DFT results

We ran HSE on SrPdF6 [Fm-3m] and found that its volume is 19.9 Å3/atom.

Experiment gives unstrained GaN (P63mc) a volume of 11.52 Å³/atom (diffraction). We ran r²SCAN on wurtzite GaN [P63mc] (+2% biaxial strain in the (11-20) plane) and found that its volume is 11.7 Å3/atom.

When InGaSn2 [P4/mmm] is calculated with r²SCAN+D3(BJ) (remark: doubtful: it relaxed to a cell whose proportions differ from the given one's by over 8%), the volume is 24.2 Å3/atom.

When GaAg2YSi [Cmcm] is calculated with BEEF-vdW, the volume is 19.5 Å3/atom.

We ran SevenNet-l3i5 (machine-learned potential) on CaLi2OS [P4/mmm] and found that its volume is 14.8 Å3/atom.

Experimentally, AlNaSe2 (C2/c) has a volume of 24.88 Å³/atom (diffraction). When AlNaSe2 [R-3m] is calculated with BEEF-vdW, the volume is 21.6 Å3/atom.

When ordered Mg0.5Zn0.5Se [P3m1] is calculated with LAK, the volume is 25.2 Å3/atom.

When BeGeN2 [I-42d] ((001) in-plane biaxial strain of +2.4%) is calculated with TM, the volume is 9.4 Å3/atom.

We ran r²SCAN on ordered Hf0.5Zr0.25Ti0.25O2 [Cmm2] and found that its volume is 12.1 Å3/atom.

We ran MS-B86bl on Ir3Rb2CsS6 [Cm] ((001) in-plane biaxial strain of +2%) and found that its volume is 22.6 Å3/atom.

Measurements on unstrained SrSiO3 (C2/c) find a volume of 14.92 Å³/atom (293 K, diffraction). When cubic perovskite strontium metasilicate (uniaxially strained by +3% along [110]) is calculated with GGA-PBEsol, the volume is 9.9 Å3/atom.

When ScHfC2 [P63/mmc] is calculated with r²SCAN+rVV10, the volume is 12.6 Å3/atom.

We ran GGA-PBEsol on TiRaO3 [Pm-3m] and found that its volume is 13.0 Å3/atom.

When Y4Ga2Al [R-3m] is calculated with GGA-PBEsol, the volume is 24.5 Å3/atom.

When GaRe3 [Fm-3m] is calculated with PET-OMat-S (machine-learned potential), the volume is 14.9 Å3/atom.

When RbTaF3 [Pm-3m] (-0.75% biaxial strain in the (001) plane) is calculated with PET-OMAD-S (machine-learned potential), the volume is 15.4 Å3/atom.